{"formula": "SeTeW", "sg": "#164", "case": "free-standing 2D crystal, layer count 3", "xc": "HSE06@PBE", "remark": "doubtful", "ionization potential [eV]": 4.2}
{"formula": "CuRuTi₂(110) surface", "sg": "#123", "case": "film thickness 6.5 Å", "xc": "rev-vdW-DF2", "remark": "doubtful: it includes the strain energy of another functional's geometry", "surface energy [J/m²]": 2.1}
{"formula": "aluminum hydride(010) surface", "sg": "#58", "case": "film thickness 7.3 Å", "xc": "PBE", "remark": "doubtful: the cells may differ in a second way, such as a distortion that only some of them made, so their differences needn't come from the stated change", "theoretical band gap [eV]": 2.7, "lab value": "bulk AlH3 (R-3c): optical gap 3.72 eV (powder, UV-vis diffuse reflectance absorption edge)"}
{"formula": "copper diselenide(010) surface", "sg": "#58", "case": "film thickness 12.2 Å", "xc": "PBEsol", "mean distance to the nearest neighbour [Å]": 2.412, "distance between the film's outermost nuclei [Å]": 10.78, "shortest distance between two atoms [Å]": 2.371}
{"formula": "FeSTe", "sg": "#31", "xc": "PBE", "remark": "doubtful: it includes the strain energy of another functional's geometry", "energy of formation [eV per atom]": -0.3}
{"formula": "pyrite-type osmium disulfide", "sg": "#205", "xc": "PW91", "remark": "doubtful: the average over energy may be far from the value at the Fermi level itself, and can even change the other way", "density of states within about 0.4 eV of the Fermi level [states/eV per atom]": 0.050}
{"formula": "rhombohedral boron nitride", "case": "free-standing 2D crystal, 1L", "xc": "rev-vdW-DF2", "mean distance to the nearest neighbour [Å]": 1.449, "height between the outermost atoms [Å]": 0.000, "lattice constant a [Å]": 2.509}
{"formula": "platinum monogermanide", "case": "thin film exposing the (010) face, t ≈ 7 Å, outermost Pt atoms replaced with Zr", "xc": "PBE", "theoretical band gap [eV]": 0.0}
{"formula": "Al₂InN₄Sc(11-20) surface", "sg": "#156", "case": "film thickness 6.6 Å", "xc": "PBEsol", "electron affinity [eV]": 3.4}
{"formula": "Sr3P4", "sg": "Fdd2", "case": "(010) surface, 4.3 Å film", "xc": "PBEsol", "theoretical band gap [eV]": 1.4}
{"formula": "stishovite (SiO2)", "sg": "P42/mnm", "case": "(100) surface, 4.2 Å film", "xc": "MACE-MPA-0 (machine-learned potential)", "surface energy [J/m²]": 1.0, "lab value": "SiO2 (phase not stated): mean surface energy 0.307 J/m² (silica)"}
{"formula": "TiMoN2", "sg": "P63/mmc", "case": "W substituting for Mo, 1 in 8", "xc": "r2SCAN+SOC", "density of states within about 0.4 eV of the Fermi level [states/eV per atom]": 0.517}
{"formula": "Au2P3", "sg": "C2/m", "case": "Se substituting for P (3-fold site), 1 in 18", "xc": "PET-OMat-S (machine-learned potential)", "substitution energy [eV]": 0.9}
{"formula": "In2O3", "sg": "C2/m", "case": "(100) surface, 11.6 Å film", "xc": "PBEsol", "electron affinity [eV]": 5.7, "lab value": "In2O3 (Ia-3): electron affinity 4.5 eV"}
{"formula": "gallium nitride(11-20) surface", "sg": "#166", "case": "film thickness 6.3 Å", "xc": "PET-OMat-S (machine-learned potential)", "surface energy [J/m²]": 1.4}
{"formula": "GaAl3As4", "sg": "Cm", "case": "(010) surface, 9.9 Å film", "xc": "LDA", "surface energy [J/m²]": 0.8}
{"formula": "LiNaNb₂O₆", "sg": "#146", "case": "neutral Li-on-Nb antisite defect (site 1 of 2), 40-atom cell, chemical potentials of the pure elements", "xc": "PBEsol", "defect formation energy [eV]": 12.2}
{"formula": "CoFeNi(010) surface", "sg": "#44", "case": "film thickness 5.2 Å", "xc": "LDA", "mean distance to the nearest neighbour [Å]": 2.400, "distance between the film's outermost nuclei [Å]": 3.453, "shortest distance between two atoms [Å]": 2.400}
{"formula": "MoNbS₄", "sg": "#8", "case": "free-standing 2D crystal, 1L", "xc": "PBE", "electron affinity [eV]": 5.9}
{"formula": "galena (lead sulfide)", "case": "(110) face, film thickness 4.2 Å", "xc": "PBE", "ionization potential [eV]": 4.6, "lab value": "PbS (Fm-3m): ionisation energy 5 eV (photoemission threshold)"}
{"formula": "MgSn2O4", "sg": "Imma", "case": "neutral Mg vacancy, 28-atom cell, from the pure elements", "xc": "PBEsol", "remark": "doubtful: it includes the strain energy of another functional's geometry", "defect formation energy [eV]": 3.9}
{"formula": "SnGeBi4Te8", "sg": "Cm", "xc": "PBE0@PBE", "remark": "doubtful: the step to a band edge, which was taken from another method's bands, may not hold here", "theoretical smallest direct gap [eV]": 0.616}
{"formula": "Al₃As₂P(100) surface", "sg": "#119", "case": "film thickness 5.9 Å", "xc": "HSE06", "ionization potential [eV]": 5.9}
{"formula": "InSb₃Se₃Te₃", "sg": "#8", "case": "free-standing 2D crystal, 1L", "xc": "PBE+D3(BJ)", "remark": "doubtful", "ionization potential [eV]": 5.3}